Simulation summary

(001)-oriented B1 tantalum carbide surface, 9.0 Å thick film / LDA / work function 3.69 eV [measured: work function = 4.3 eV ((001) face, experiment quoted from Aizawa)]
Al2AuCu (P2_1/m), palladium-for-gold substitution (PdAu), 1 out of 8 / GGA-PBEsol / substitution energy -0.73 eV
O1-nickel dioxide (P-3m1), cobalt-for-nickel substitution (CoNi), -0.5% (0001) epitaxial strain, dopant fraction 1/9 / PBE+D3(BJ) / net spin moment of the cell 0.999 μB / largest spin moment on one atom 0.681 μB
ordered Si2.5Ge0.5C (I-42m) / PET-OMAD-S (machine-learned potential) / volume 14.8 Å³ per atom
ordered Sn0.1Ge0.6Si0.3 (R3m), neutral germanium-site vacancy (VGe) (site 4 of 6), 30-site supercell / GGA-PBE (remark: doubtful: it relaxed to a cell whose proportions differ from the given one's by over 8%) / density of states within about 0.4 eV of the Fermi level 0.210 states/eV per atom
B3NP2 (Cmcm), 2D slab, layer count 1 / rev-vdW-DF2 / ionization potential 4.55 eV
LiGaS2 (I-42d), (110) surface, 8.0 Å film / GGA-PBE / ionization potential 6.35 eV
monoclinic tantalum trisulfide / PBE+D3(BJ) / lattice constant a 9.435 Å / lattice constant b 3.331 Å / lattice constant c 14.43 Å
(100)-oriented ordered Ge0.5Si0.5O2 surface (Pmn2_1), 4.2 Å thick film / HSE06@PBE / electron affinity 6.49 eV
(0001)-oriented phenacite-type germanium nitride surface, 6.2 Å thick film / HSE06@PBE / calculated band gap 2.11 eV
zinc-blende gallium phosphide (F-43m), arsenic-for-phosphorus substitution (AsP), 1 out of 16 / GGA-PBE / substitution energy 0.21 eV
(10-10)-oriented ordered Si0.5Ge0.5 surface (P6_3mc), slab thickness 13.6 Å, H-passivated / GGA-PBE / ionization potential 4.31 eV
(110)-oriented Cs2F6NaSc surface (Fm-3m), 6.1 Å thick film / rSCAN / electron affinity 1.29 eV
(001)-oriented ordered Zr0.4Ti0.6N surface (C2/m), 19.5 Å thick film / GGA-PBEsol / work function 2.28 eV
platinum disulfide (PtS2) (P-3m1), 2D slab, 3-layer / PBE+D3(BJ) / ionization potential 5.40 eV
BaSrZrTiO6 (F-43m) / r²SCAN / hole mass (harmonic mean over directions) 1.244 m_e
CoMnNiPt (Pmm2) / SevenNet-0 (machine-learned potential) / lowest optical phonon at the zone centre (negative if imaginary) 94.29 cm⁻¹
PdSeS (Pca21) / GGA-PBEsol / lattice constant a 5.719 Å / lattice constant b 5.625 Å / lattice constant c 7.402 Å / density 6.066 g/cm³ / mean distance to the nearest neighbour 2.278 Å / shortest distance between two atoms 2.252 Å
(100)-oriented ordered Mg0.6Zn0.4O surface (C2/m), 12.9 Å thick film / GGA-PBEsol / surface energy 2.66 J/m²
(110)-oriented AuCoMn2 surface (P4/mmm), 8.4 Å thick film / GGA-PBEsol (remark: not the ground state) / surface energy 1.87 J/m²
ordered W0.5Mo0.5S2 (Pmma), 2D slab, 4-layer / optB88-vdW / ionization potential 5.49 eV
4H-tin disulfide, 2D slab, 5-layer / MACE-MPA-0+D3(BJ) (machine-learned potential) / cleavage energy 0.38 J/m²
B2SiV5 T2 phase / GGA-PBEsol / volume 11.0 Å³ per atom [measured: volume = 11.38 Å³/atom (diffraction)]
(11-20)-oriented ordered Hg0.4Zn0.6S surface (R3m), 5.9 Å thick film / GGA-PBEsol / ionization potential 5.96 eV